Simulation summary

Au5FCl4 [I4/mmm] / DFT-r2SCAN / mass density: 6.880 g/cm3 / mean nearest-neighbor separation: 2.279 Å / lattice parameter a: 11.20 Å / lattice parameter c: 4.408 Å / average first-shell bond length around the Au site: 2.896 Å
CuIr₃Si₄Ti₂ [P-4m2] / DFT-r2SCAN / mass density: 9.575 g/cm3 / mean nearest-neighbor separation: 2.434 Å / lattice parameter a: 3.695 Å / lattice parameter c: 10.77 Å / avg. NN distance at the Ti site (16 neighbors): 3.082 Å
Au₃Sc₄Zn [P4/mmm] / DFT-PBEsol / mass density: 9.309 g/cm3 / mean nearest-neighbor separation: 2.884 Å / lattice parameter a: 3.347 Å / lattice parameter c: 13.32 Å / avg. NN distance at the Au site (8 neighbors): 2.902 Å
Pt₂Se₅Te₃Zr₂ [Pm] / rev-vdW-DF2 / mass density: 7.587 g/cm3 / mean nearest-neighbor separation: 2.621 Å / lattice parameter a: 6.242 Å / lattice parameter b: 3.826 Å / lattice parameter c: 12.41 Å / cell angle beta (conventional cell): 94.25 deg
AgFeS2 [P63/mmc] / DFT-PBEsol / mass density: 5.744 g/cm3 / mean nearest-neighbor separation: 2.268 Å / lattice parameter a: 3.264 Å / lattice parameter c: 14.28 Å / avg. NN distance at the Fe site (6 neighbors): 2.234 Å [lab value: AgFeS2 (chalcopyrite, I-42d): density = 4.53 g/cm³]
TaMo3Se3Te5 [P3m1] / rev-vdW-DF2 / mass density: 7.832 g/cm3 / mean nearest-neighbor separation: 2.660 Å / lattice parameter a: 3.480 Å / lattice parameter c: 27.17 Å / avg. NN distance at the Ta site (6 neighbors): 2.776 Å
Ag₂LaSi₂Sr [Pmma] / DFT-r2SCAN / mass density: 5.664 g/cm3 / mean nearest-neighbor separation: 2.791 Å / lattice parameter a: 8.720 Å / lattice parameter b: 4.398 Å / lattice parameter c: 7.621 Å / avg. NN distance at the Ag site (3 neighbors): 2.540 Å
beta-indium(III) selenide [R-3m] / r²SCAN+D3(BJ) / mass density: 6.087 g/cm3 / mean nearest-neighbor separation: 2.704 Å / lattice parameter a: 3.960 Å / lattice parameter c: 28.12 Å / average first-shell bond length around the Se site: 2.795 Å [lab value: a = 4.025, c = 28.762 Å (α (rhombohedral, R)); In2Se3 (hexagonal): density = 5.8 g/cm³ (298 K)]
Nb₃Se₈Ti [P-3m1] / r²SCAN+D3(BJ) / mass density: 6.051 g/cm3 / mean nearest-neighbor separation: 2.574 Å / lattice parameter a: 6.995 Å / lattice parameter c: 6.207 Å / avg. NN distance at the Se site (3 neighbors): 2.586 Å
Pd2AsTe [P-6m2] / DFT-r2SCAN / mass density: 8.770 g/cm3 / mean nearest-neighbor separation: 2.687 Å / lattice parameter a: 3.980 Å / lattice parameter c: 5.734 Å / avg. NN distance at the As site (6 neighbors): 2.665 Å
In4SnSb2Se [C2] / DFT-r2SCAN / mass density: 5.452 g/cm3 / mean nearest-neighbor separation: 2.793 Å
Ir₂MgNiZn₂Zr₃ [Amm2] / DFT-r2SCAN / mass density: 9.451 g/cm3 / mean nearest-neighbor separation: 2.595 Å / lattice parameter a: 3.451 Å / lattice parameter b: 12.52 Å / lattice parameter c: 7.090 Å / avg. NN distance at the Zn site (2 neighbors): 2.448 Å
Mg₃P₄Pd₃ [P-43m] / DFT-r2SCAN / mass density: 4.556 g/cm3 / mean nearest-neighbor separation: 2.457 Å / lattice parameter a: 5.730 Å / avg. NN distance at the Pd site (4 neighbors): 2.380 Å
AsLu₂Te [P-3m1] / DFT-r2SCAN / mass density: 9.086 g/cm3 / mean nearest-neighbor separation: 2.887 Å / lattice parameter a: 4.077 Å / lattice parameter c: 28.05 Å
Be₂MgTe₆Zn₃ [P3m1] / DFT-HSE06 / mass density: 5.064 g/cm3 / mean nearest-neighbor separation: 2.563 Å / lattice parameter a: 4.236 Å / lattice parameter c: 21.18 Å / avg. NN distance at the Be site (4 neighbors): 2.527 Å
xenon (Xe) [P6₃/mmc] / HSE06+D3 / mass density: 3.027 g/cm3 / mean nearest-neighbor separation: 4.668 Å / lattice parameter a: 4.668 Å / lattice parameter c: 7.632 Å / minimum nearest-neighbour distance for Xe: 4.668 Å [lab value: Xe (P63/mmc): a = 4.34 Å (film, 26 K); Xe (solid, Fm-3m): density = 3560 kg/m³, or 3.56 g/cm³ (solid)]
Cl₂Li₅N [Immm] / DFT-HSE06 / mass density: 1.623 g/cm3 / mean nearest-neighbor separation: 2.059 Å / lattice parameter a: 3.777 Å / lattice parameter b: 5.707 Å / lattice parameter c: 11.35 Å / avg. NN distance at the Cl site (6 neighbors): 2.547 Å
Cr6CoNi [P-6m2] / DFT-PBEsol / mass density: 8.086 g/cm3 / mean nearest-neighbor separation: 2.456 Å / lattice parameter a: 2.462 Å / lattice parameter c: 16.81 Å / avg. NN distance at the Cr site (12 neighbors): 2.511 Å
O₂P₂S₃ [C2/c] / r²SCAN+D3(BJ) / mass density: 2.397 g/cm3 / mean nearest-neighbor separation: 1.753 Å / lattice parameter a: 15.77 Å / lattice parameter b: 4.712 Å / lattice parameter c: 7.442 Å / cell angle beta (conventional cell): 107.6 deg
BaSrScRuO6 [F-43m] / DFT-r2SCAN (remark: not the ground state) / mass density: 5.907 g/cm3 / mean nearest-neighbor separation: 2.145 Å / lattice parameter a: 8.067 Å / avg. NN distance at the Ru site (6 neighbors): 1.951 Å
MoTe₄W [P-6m2] / r²SCAN+rVV10 / mass density: 8.478 g/cm3 / mean nearest-neighbor separation: 2.725 Å / lattice parameter a: 3.546 Å / lattice parameter c: 14.22 Å / avg. NN distance at the W site (6 neighbors): 2.726 Å
H₄O₂SSeSi₂ [Pc] / HSE06+D3 / mass density: 2.304 g/cm3 / mean nearest-neighbor separation: 1.585 Å / lattice parameter a: 5.619 Å / lattice parameter b: 6.297 Å / lattice parameter c: 8.663 Å / cell angle beta (conventional cell): 107.2 deg
CrFe₃Ta₄ [I4/mmm], ordered I4/mmm structure with 42% unlike-atom pairs / DFT-PBEsol / mass density: 14.06 g/cm3 / mean nearest-neighbor separation: 2.620 Å / lattice parameter a: 4.282 Å / lattice parameter c: 24.30 Å
YbBiO4 [I41/amd] / DFT-HSE06 / mass density: 8.345 g/cm3 / mean nearest-neighbor separation: 2.020 Å / lattice parameter a: 7.166 Å / lattice parameter c: 6.913 Å / avg. NN distance at the Bi site (4 neighbors): 1.976 Å
C₅W₂Zr₃ [R-3m] / DFT-r2SCAN / mass density: 9.791 g/cm3 / mean nearest-neighbor separation: 2.260 Å / lattice parameter a: 3.241 Å / lattice parameter c: 39.22 Å / avg. NN distance at the Zr site (6 neighbors): 2.329 Å
C₂GeSi [R3m] / DFT-r2SCAN / mass density: 4.223 g/cm3 / mean nearest-neighbor separation: 1.849 Å / lattice parameter a: 2.901 Å / lattice parameter c: 40.38 Å / avg. NN distance at the C site (4 neighbors): 1.774 Å
CrNbO₃ [R-3c] / DFT-r2SCAN / mass density: 5.516 g/cm3 / mean nearest-neighbor separation: 2.037 Å / lattice parameter a: 5.327 Å / lattice parameter c: 14.18 Å / avg. NN distance at the Nb site (6 neighbors): 2.033 Å
FeNi₃ [Pmmm] / DFT-r2SCAN / mass density: 8.873 g/cm3 / mean nearest-neighbor separation: 2.455 Å / lattice parameter a: 2.485 Å / lattice parameter b: 3.500 Å / lattice parameter c: 4.991 Å / minimum nearest-neighbour distance for Ni: 2.434 Å
VSn2S4Se2 [C2/m] / rVV10 / mass density: 4.576 g/cm3 / mean nearest-neighbor separation: 2.535 Å / lattice parameter a: 13.40 Å / lattice parameter b: 3.637 Å / lattice parameter c: 8.733 Å / cell angle beta (conventional cell): 101.7 deg
AlS₂ [P-1] / HSE06+D3 / mass density: 2.162 g/cm3 / mean nearest-neighbor separation: 2.192 Å / lattice parameter a: 3.657 Å / lattice parameter b: 5.411 Å / lattice parameter c: 7.358 Å / avg. NN distance at the Al site (4 neighbors): 2.273 Å
PbSSeZn [P6₃mc] / DFT-HSE06 / mass density: 5.556 g/cm3 / mean nearest-neighbor separation: 2.528 Å / lattice parameter a: 4.088 Å / lattice parameter c: 15.84 Å / avg. NN distance at the Pb site (4 neighbors): 2.893 Å
Pd₂Sn₂Y [P4/nmm] / DFT-PBEsol / mass density: 8.467 g/cm3 / mean nearest-neighbor separation: 2.740 Å / lattice parameter a: 4.402 Å / lattice parameter c: 10.91 Å / average first-shell bond length around the Pd site: 2.628 Å